Crystal & Space group & Case & Theory & Ionization energy [eV] & experiment \\
\hline
Y2CS & P63/mmc & (11-20) surface, 5.5 Å film & r²SCAN & 3.26 & - \\
Tl₂PtCl₅Br (100) surface & I4mm, no. 107 & film 6.9 angstroms in thickness & r²SCAN & 7.15 & - \\
MgBiS₂Br & - & film with its surfaces parallel to the (100) planes, with a thickness of about 13 Å, orientation given in the ordered crystal's own axes & r²SCAN & 5.41 & - \\
Li₃CuCl₄ (11-20) surface & R3m, no. 160 & film 7.6 angstroms in thickness & HSE & 6.22 & - \\
Al₃PAs₂ (010) surface & Imm2, no. 44 & film 11.9 angstroms in thickness & TPSS & 5.50 & - \\
HgZnS2 & Pmc21 & (010) surface, 20.7 Å film & r2SCAN+D3(BJ)-ATM & 5.90 & - \\
Na₂TlPS₄ (100) surface & I-42m, no. 121 & film 7.0 angstroms in thickness & r²SCAN & 6.00 & - \\
CaTlI₃ & - & nanosheet & DFT-LDA & 6.03 & - \\
SrZnAsF (100) surface & P4/nmm, no. 129 & film 8.1 angstroms in thickness & TASK & 3.50 & - \\
InAl₂AsSb₂ (100) surface & Imm2, no. 44 & film 10.8 angstroms in thickness & r²SCAN & 5.24 & - \\
Cs2PuO2Cl4 & C2/m & (001) surface, 5.9 Å film & PBEsol+SOC & 5.62 & - \\
Hg₂SiS₄ (101) surface & I-42m, no. 121 & film 10.1 angstroms in thickness & r²SCAN & 6.43 & - \\
In₃Ga₂P₂As₃ (010) surface & Cm, no. 8 & film 6.2 angstroms in thickness & r²SCAN & 5.28 & - \\
SrLaCuSe₃ (010) surface & P2₁/m, no. 11 & film 8.2 angstroms in thickness & GGA-PBEsol & 4.59 & - \\
RbTiSe₂ & - & film with its surfaces parallel to the (001) planes, with a thickness of about 8 Å, orientation given in the ordered crystal's own axes & r²SCAN & 4.30 & - \\
ScSe₂ & - & film with its surfaces parallel to the (001) planes, ~10 Å thick, outermost Se replaced by Te & HSE & 4.73 & - \\
GeSb2Te4 & Pbam & sheet, 1 layer & TASK & 4.09 & - \\
Ba₂YTaO₆ (100) surface & I4/m, no. 87 & film 5.9 angstroms in thickness & r²SCAN & 5.03 & - \\
RhNbO₄ (010) surface & P2/c, no. 13 & film 5.7 angstroms in thickness & r2SCAN+D3(BJ) & 7.00 & - \\
KZnP (11-20) surface & P6₃/mmc, no. 194 & film 4.0 angstroms in thickness & PBEsol+D3(BJ) & 3.07 & - \\
Sr₂Ag₂ZrS₅ (010) surface & C2/m, no. 12 & film 5.8 angstroms in thickness & TASK & 4.69 & - \\
Ca₂N₂I (010) surface & C2/c, no. 15 & film 8.1 angstroms in thickness & r²SCAN & 3.07 & - \\
wurtzite CdSe (10-10) surface & - & film 14.9 angstroms in thickness & r2SCAN+D4 & 5.96 & CdSe (P63mc): ionisation energy = 6.62 eV (photoemission) \\
ZnGeN₂ (11-20) surface & R3m, no. 160 & film 8.0 angstroms in thickness & HSE & 6.11 & - \\